First-principles data

| Formula | Symmetry | Case | Functional | Remark | Result | experiment |
|---|---|---|---|---|---|---|
| lithium tetrabromozincate (Li2ZnBr4) | I-4 | - | DFT-PBEsol | - | static εr 5.2 | - |
| NbRu2 | P6_3/mmc | - | PET-OMat-S (machine-learned potential) | - | min. optical phonon freq. at Γ (imag. as negative) -64.64 cm⁻¹ | - |
| cinnabar (mercury(II) sulfide) | - | - | HSE06+D3 | - | calculated band gap 2.58 eV | band gap = 2.1 eV (red form) |
| L10 PdCd | - | - | DFT-PBEsol | - | ρph(300 K) in the ab plane 4.159 μΩ-cm; e-ph resistivity at 300 K (I ∥ c) 2.113 μΩ-cm; electron-phonon coupling constant λ 0.129; mean free path le of conduction electrons at 300 K 39.11 nm | - |
| Nb4B2SnSe | P-6m2 | - | MACE-MPA-0 (machine-learned potential) | - | average volume per atom 15.7 Å³ per atom | - |
| NaTlAg2Te2 | P-3m1 | - | PET-OMAD-S (machine-learned potential) | - | formation energy per atom -0.30 eV per atom | - |
| ordered KSe0.5S0.5 | P6_3mc | +4.5% biaxial strain in the (0001) plane, other dimensions held | DFT-r2SCAN | - | calculated band gap 1.61 eV | - |
| L12 MnNi3 | - | +1.6% biaxial strain in the (001) plane, other dimensions held | DFT-HSE06 | - | electronic density of states near the Fermi level (within about 0.2 eV) 0.344 states/eV per atom; near-EF spin polarization -26.83 %; maximum local spin moment 3.991 μB; E_strained − E_unstrained 5.819 meV per atom; mean in-plane stress σ∥ (positive = tensile) 4.651 GPa | unstrained MnNi3 (Cu3Au type, ordered, Pm-3m): ordered moment = 3.18 μB (for Mn, 298 K, neutron diffraction) |
| GePb2SiC3Sn | P1 | - | DFT-HSE06 | - | average volume per atom 17.8 Å³ per atom | - |
| Ag3IrAu2 | P4/mmm | - | DFT-PBEsol | - | min. optical phonon freq. at Γ (imag. as negative) 44.26 cm⁻¹ | - |
| In4PAsSb2 | P-42m | - | DFT-PBEsol | - | formation energy per atom -0.10 eV per atom | - |
| VP2 | C2/m | +1.6% uniaxial strain along [001] | r2SCAN+D3(BJ) | - | average volume per atom 13.5 Å³ per atom | - |
| Hf2Ge | I4/mcm | +4.5% uniaxial strain along [100] | DFT-r2SCAN | - | electron-phonon coupling constant λ 0.319; mean free path le of conduction electrons at 300 K 9.337 nm | - |
| RbVCl3 | P6_3/mmc | - | DFT-HSE06 | not the ground state | average volume per atom 27.5 Å³ per atom | volume = 25.77 Å³/atom (diffraction) |
| Ti2GeO6 | P-31m | - | DFT-HSE06 | - | average volume per atom 9.7 Å³ per atom | - |
| Hf2ZrS3Se3 | P3m1 | at 2 GPa | rVV10 | - | min. optical phonon freq. at Γ (imag. as negative) 24.41 cm⁻¹ | - |
| AlB2-type VB2 | P6/mmm | +3% uniaxial strain along [0001] | rSCAN | - | electronic density of states near the Fermi level (within about 0.2 eV) 0.428 states/eV per atom; mean Fermi speed 4.816 10⁵ m/s | - |
| Ga3InN3As | P3m1 | - | DFT-r2SCAN | - | formation energy per atom -0.35 eV per atom | - |
| Ca4BiS2I | I4/mmm | - | DFT (LDA) | - | G_VRH 31.06 GPa; modulus of elasticity (Hill average) 76.31 GPa; elastic constant C11 113.0 GPa; elastic constant C12 15.55 GPa; elastic constant C13 15.21 GPa | - |
| AgCuF6 | P312 | +1.2% shear strain between [11-20] and [1-100] | DFT-HSE06 | - | min. optical phonon freq. at Γ (imag. as negative) 143.7 cm⁻¹ | - |
| TaPt2Cu | Pmmm | - | MACE-MPA-0 (machine-learned potential) | - | average volume per atom 15.3 Å³ per atom | - |
| CdCuO2 | I-42d | - | DFT-HSE06 | - | net magnetic moment μ 0.25 Bohr magnetons per atom | - |
| ordered Cs0.75Rb1.25Te | Pm | - | DFT-PBEsol | - | calculated band gap 1.71 eV | - |
| TaV5 | P-3m1 | - | DFT-r2SCAN | - | crystal density 8.550 g/cc; mean nearest-neighbour distance 2.578 Å; a-axis lattice constant 4.297 Å; lattice constant c 5.291 Å; mean bond length between the Ta site and its 8 nearest neighbours 2.656 Å | - |
| TaAsP | P-1 | - | DFT-HSE06 | - | calculated band gap 0.00 eV | - |
| C54-titanium disilicide | - | -1.2% uniaxial strain along [100] | DFT-PBEsol | without LO-TO splitting | highest Γ-point phonon frequency 443 cm⁻¹ | - |
| CrCo3 | Pm-3m | - | r2SCAN-L | - | formation energy per atom 0.15 eV per atom | - |
| rock salt calcia | - | - | MACE-MPA-0 (machine-learned potential) | - | average volume per atom 14.1 Å³ per atom | volume = 13.92 Å³/atom (300 K, diffraction) |
| Si2Ge3C | Imm2 | at 5 GPa | DFT-r2SCAN | - | a-axis lattice constant 3.621 Å; b 10.97 Å; lattice constant c 5.166 Å; crystal density 4.630 g/cc; mean nearest-neighbour distance 2.112 Å; d_min(C–first shell) 1.976 Å | - |
| Zr2AuCu | Cmmm | - | r2SCAN+rVV10 | - | formation energy per atom -0.28 eV per atom | - |
| B2Al2PAs3 | Cm | - | PET-OMat-S+D3(BJ) (machine-learned potential) | - | Debye temperature ΘD from the average sound velocity 510.3 K | - |
| ditin trioxide (Sn2O3) | C2/m | +1% biaxial strain in the (001) plane | LMBJ | - | calculated Eg^dir 2.574 eV | - |